Computed values

orthorhombic germanium selenide, two-dimensional crystal, 1 layer by WC -> calculated lowest direct bandgap 1.081 eV [experiment: GeSe (Pnma): smallest direct gap = 1.52 eV (nanostructure, 4 layers, diffuse reflectance)]
zinc silicon nitride(11-20) [P3m1, No. 156], 9.1 Å film by HSE06@PBE -> calculated lowest direct bandgap 2.522 eV
tungsten disulfide [P63/mmc, No. 194], two-dimensional crystal, 2 layers by LAK -> calculated lowest direct bandgap 2.103 eV [experiment: bulk WS2 (P63/mmc): smallest direct gap = 2.0 eV (300 K, A exciton transition energy, exciton binding not added)]
KAgSb2S4(100) [C2, No. 5], 10.2 Å film by PBE+D3 -> calculated lowest direct bandgap 1.429 eV
gamma-yttrium disilicate(010), 16.2 Å film by HSE06@PBE -> calculated lowest direct bandgap 5.902 eV
Pb2SnSSe2 [P3m1] by HSE06 -> calculated lowest direct bandgap 0.570 eV
TiSnS4 [Imma], (110) surface, 5.0 Å film by RPBE -> calculated lowest direct bandgap 0.813 eV
tetradymite-type Sb2SeTe2, two-dimensional crystal, 1 layer by HSE06 -> calculated lowest direct bandgap 1.252 eV [experiment: bulk Sb2SeTe2 (R-3m): band gap = 0.34 eV (296 K, optical transmission)]
lanthanum silver oxysulfide(100) [P4/nmm, No. 129], 8.1 Å film by LDA -> calculated lowest direct bandgap 1.167 eV
BiInSe3 [P21/m, No. 11] by PBE+D3(BJ) -> calculated lowest direct bandgap 0.467 eV
ordered HgS0.5Te0.5(11-20) [P3m1, No. 156], 8.8 Å film by HSE06 -> calculated lowest direct bandgap 1.544 eV
CdSnS2 [R3m, No. 160], two-dimensional crystal, 2 layers by HSE06@PBE -> calculated lowest direct bandgap 1.167 eV
ordered Mg0.5Zn0.5Se(10-10) [P63mc, No. 186], 10.8 Å film by HSE06 -> calculated lowest direct bandgap 2.697 eV
ordered Cd0.5Zn0.5O, (11-20) surface slab, about 8 Å thick (on the ordered crystal's own axes), with Mg for the outermost Cd by HSE06@PBE -> calculated lowest direct bandgap 2.662 eV
InGaSe2 [R3m] by HSE06@PBE (remark: doubtful: the step to a band edge, which was taken from another method's bands, may not hold here) -> calculated lowest direct bandgap 0.745 eV
polar orthorhombic hafnium oxide(100) [Pca21, No. 29], 5.3 Å film by r²SCAN -> calculated lowest direct bandgap 4.574 eV [experiment: bulk HfO2 (monoclinic, P21/c): smallest direct gap = 5.61 eV (powder, 300 K, diffuse reflectance)]
ordered Sn0.5Si0.5O2(010) [Cmmm, No. 65], 9.8 Å film by PBEsol+D3(BJ) -> calculated lowest direct bandgap 1.246 eV
MgTa2O6 [P42/mnm], (001) surface, 18.4 Å film by HSE06@PBE -> calculated lowest direct bandgap 4.709 eV [experiment: bulk MgTa2O6 (P42/mnm): band gap = 4.28 eV (absorption edge in optical transmission)]
rock salt barium selenide by GLLB-SC -> calculated lowest direct bandgap 4.128 eV [experiment: smallest direct gap = 3.66 eV (NaCl structure, 2 K, at X)]
barium carbonate(11-20) [R3m, No. 160], 8.1 Å film by LDA -> calculated lowest direct bandgap 3.949 eV
wurtzite indium antimonide(10-10), 15.9 Å film by PBE -> calculated lowest direct bandgap 0.479 eV [experiment: bulk InSb (sphalerite, F-43m): band gap = 0.17 eV (300 K, direct)]
sellaite (magnesium fluoride), (100) facet, 9.4 Å film by PBEsol+D3 -> calculated lowest direct bandgap 6.466 eV [experiment: bulk MgF2 (P42/mnm): band gap = 12.0 eV]
InGaS2Te [Imm2], (010) surface, 15.0 Å film by HSE06 -> calculated lowest direct bandgap 2.763 eV
Ruddlesden-Popper Ba2SnO4 [I4/mmm] by LDA -> calculated lowest direct bandgap 3.377 eV
β-magnesium chloride by LDA -> calculated lowest direct bandgap 4.958 eV [experiment: MgCl2 (R-3m): band gap = 9.2 eV]
Zn3SO2(110) [Cmc21, No. 36], 10.2 Å film by AM05 -> calculated lowest direct bandgap 1.962 eV
InGaSeTe [P3m1, No. 156] by HSE06 -> calculated lowest direct bandgap 0.839 eV
wurtzite boron nitride(10-10), 8.8 Å film by PBEsol -> calculated lowest direct bandgap 4.597 eV [experiment: BN (hexagonal (layered), P63/mmc): smallest direct gap = 6.42 eV (film, 300 K, photocurrent excitation spectroscopy)]
antimony phosphate [P21/m, No. 11], two-dimensional crystal, 2 layers by PBEsol+D3(BJ) -> calculated lowest direct bandgap 4.042 eV
lanthanum yttrium oxide(010) [P21/m, No. 11], 7.6 Å film by PBE0@PBE -> calculated lowest direct bandgap 5.239 eV
SrMg2N2 [P-3m1], (11-20) surface, 7.3 Å film by PBE+D3(BJ) -> calculated lowest direct bandgap 0.649 eV
2H-cadmium iodide, two-dimensional crystal, 4 layers by HSE06@PBE -> calculated lowest direct bandgap 3.350 eV [experiment: CdI2 (P63mc): smallest direct gap = 3.8 eV (at an unstated temperature, by optical reflectivity, on a single crystal)]